We ran PET-OMAD-S (machine-learned potential) on GaSc₂N₃ (I4/mmm) and found that its elastic tensor component C44 is 163.9 GPa, its polycrystalline Poisson's ratio ν (Hill average) is 0.207, its polycrystalline longitudinal elastic wave velocity vl is 8.764 km/s, its vt (polycrystal) is 5.325 km/s and its θD from elastic constants is 795.9 K.
We ran TPSS on GaBNP (P3m1) and found that its V/N is 11.9 Å^3/atom.
When B1 lead selenide (uniaxial strain ∥ [001]: +4.5%, transverse dimensions constant) is calculated with PBEsol, the strain-induced change in total energy is 20.24 meV per atom and the applied uniaxial stress (σ > 0 for tension) is 4.672 GPa.
When CuCd (P4/mmm) is calculated with PBEsol, the elastic tensor component C13 is 106.3 GPa, the elastic tensor component C33 is 110.9 GPa, the elastic tensor component C44 is 71.05 GPa, the polycrystalline Poisson's ratio ν (Hill average) is 0.382, the polycrystalline longitudinal elastic wave velocity vl is 3.931 km/s and the vt (polycrystal) is 1.717 km/s.
When In₂Zn₃ (R3̄m) is calculated with r2SCAN, the (ρλ)_c is 11.45 10⁻¹⁶ Ω m².
We ran r2SCAN on Ir2CS (P63/mmc) and found that its D(E) averaged from about 0.2 eV below to about 0.2 eV above EF is 0.542 states/eV per atom.
When ordered Ta₀.₅Nb₀.₅C (P6̄m2) is calculated with PBE, the D(E) averaged from about 0.2 eV below to about 0.2 eV above EF is 0.447 states/eV per atom and the mean carrier speed at the Fermi energy is 5.932 10⁵ m/s.
We ran PBE on zincblende boron phosphide (F4̄3m) (-3% (001) biaxial strain) and found that its ⟨ε∞⟩ is 9.221, its directionally averaged long-wavelength refractive index is 3.037 and its birefringence Δn (ne − no) is 0.113. Experiment gives unstrained BP (F-43m) an electronic permittivity of 7.8 (300 K) and a refractive index of 3.32 (at 488 nm, 298 K, Brewster angle).
We ran MACE-MPA-0 (machine-learned potential) on TaWMoRu (F-43m) and found that its formation energy per atom is -0.09 eV per atom.
When rocksalt zirconium carbide is calculated with PET-OMAD-S (machine-learned potential), the V/N is 12.7 Å^3/atom. Measurements on it find a volume of 12.98 Å³/atom (298 K, diffraction).
When ordered Zr₀.₅Ti₀.₅N (P6̄m2) is calculated with PBEsol (remark: without LO-TO splitting), the highest Γ-point phonon frequency is 680 cm^-1.
When ordered Sc₀.₅In₀.₅N (P4/mmm) (sheared by +1.2% between the [001] and [110] axes) is calculated with GW (G₀W₀@PBE), the calculated band gap is 1.18 eV.